First-principles data

compound; space group; theory; energy of formation [eV/atom]; measured
Ag2CdIn2Sn; Fmm2, orthorhombic; r2SCAN+rVV10; 0.00; -
Cu16MgZn7Ge8S32; P-42m, tetragonal; r2SCANh; -0.62; -
MnGaF5; C2/c, monoclinic; r2SCAN; -2.89; -
Fe8Al; I4/mmm, tetragonal; r2SCAN; -0.06; -
Ni27ZnSi26; Pm-3m; r2SCAN; -0.26; -
HoRh4Si2; Pnma, orthorhombic; r2SCAN; -1.03; -
MgIn2Te4; I-4; r2SCANh; -0.68; -
MgZrGa2; P4/mmm; r2SCAN; -0.49; -
Cu13Ge2; P-1, triclinic; PBEsol; -0.01; -
alpha-B2O3; -; PBE0; -2.47; formation enthalpy = -2.637 eV/atom (hexagonal)
TmIn3; Pm-3m; r2SCAN; -0.48; -
Cu3Au-type PtCu3; -; r2SCAN; -0.16; formation enthalpy = -43.2 kJ/mol, or -0.112 eV per atom
weberite-type Sm3TaO7; C2221, orthorhombic; r2SCAN; -3.65; -
CsZr2(AsO4)3; R-3c; r2SCAN; -2.29; -
Ba2Ti11O24; P1, triclinic; r2SCAN; -3.34; -
La5Mo2O12; C2/m, monoclinic; r2SCAN+rVV10; -3.31; -
SbAsS3; P21/c, monoclinic; r2SCAN+rVV10; -0.23; -
YGaTeO6; P-31c, trigonal; r2SCAN; -2.26; -
Ba3Al2Ge3; Cmcm, orthorhombic; r2SCAN; -0.59; -
Ca2Pd6Sb; Fm-3m, cubic; r2SCAN; -0.63; -
Zn16Ga8AsO16N7; Pm, monoclinic; B3LYP; -1.22; -
Cu2HgSnTe2Se2; Fmm2; r2SCAN; -0.25; -
GdAsTe; Pnma, orthorhombic; r2SCAN; -1.35; -
KGe2N3; Cmc21, orthorhombic; r2SCAN+rVV10; -0.34; -